Calculated properties

crystal; space group; case; theory; mean atomic volume [Å^3/atom]; experiment
GeTeSe; P2_1/m, no. 11; -; r²SCAN+rVV10; 27; -
ordered Ba0.5Sr0.5NbO3; Fm-3m, no. 225; -; r2SCAN; 13; -
Cs8CuAu8I16Br7; P1, no. 1; -; r²SCAN+rVV10; 38; -
Ca3Ti2O7; Cmc2_1, no. 36; -; r²SCAN+rVV10; 12; -
ZnIn4P4S; R3m, no. 160; -; HSE06+D3; 24; -
HgBeSe2; I-42d, no. 122; -; HSE06; 22; -
orthorhombic CaZrO3; Pnma; -; r2SCAN; 13; volume = 12.87 Å³/atom (diffraction)
LaPdBi; F-43m, no. 216; -; r²SCANh; 28; -
Mo16FeNi31; Fmm2, no. 42; -; r2SCAN; 12; -
La2ThO4Te; P4/mmm, no. 123; -; r2SCAN; 19; -
arsenopyrite-type FeSbS; -; -; rev-vdW-DF2; 17; volume = 16.59 Å³/atom (diffraction)
CaNi3; R-3m, no. 166; -; LDA; 13; -
V8C7; P4_332, no. 212; -; r2SCAN; 10; -
CaPd2Ge2; I4/mmm, no. 139; -; r2SCAN; 19; -
NbMoO4; Cmmm; -; r²SCAN+U; 12; -
Cs2Sr3Cl8; C2/m, no. 12; -; r2SCAN; 40; -
LuY7Pd40Sn8; I4/mmm; no spin; r2SCAN; 18; -
Li4Ti5V3O16; Cm, no. 8; -; r²SCAN+U; 10; -
Ta2Pd3S8; Pbam; -; r²SCAN+rVV10; 20; -
beta-NaFeO2-type lithium selenoindate; -; -; HSE06; 26; -
Ti2Rh3Cu; P-3m1; -; r2SCAN; 14; -
Zr27VTe26; P-6m2, no. 187; -; PBEsol; 23; -
PbMg8Hg8Cd15Se32; P-4; -; HSEsol; 28; -
Pd(BF4)F; P4/n; -; r²SCAN+rVV10; 12; -
Sr3In8Sn3; Immm, no. 71; -; r²SCAN+rVV10; 28; -
Y3GeN; Cmcm; -; r2SCAN; 21; -
antifluorite Li2Te; Fm-3m; no spin; r²SCAN+rVV10; 23; Li2Te (Fm-3m): volume = 22.93 Å³/atom (diffraction)
ErPd5Si; P4/mmm, no. 123; -; r2SCAN; 16; -
YBiTe3; R3m, no. 160; -; vdW-DF-cx; 33; -
β-niobium hemicarbide; P-31m, no. 162; -; r2SCAN; 14; -
Y2Fe2B2C; C2/m, no. 12; -; r2SCAN; 13; -
PtZn15Sn16Sb16P16; P1, no. 1; -; r²SCAN+rVV10; 26; -